crystal	symmetry	method	volume [Å³ per atom]	experimental value
kesterite-type Cu2ZnSiS4	-	HSE06+D3	18	Cu2ZnSiS4 (Pmn21): volume 18.26 Å³/atom (296 K, diffraction)
Sb3Te2	P-3m1, #164	vdW-DF3-opt2	32	-
HgCdSeS	R3m	r2SCAN+rVV10	27	-
double perovskite LiLa2MoO6	-	r2SCAN+U	13	volume 12.54 Å³/atom (295 K, diffraction)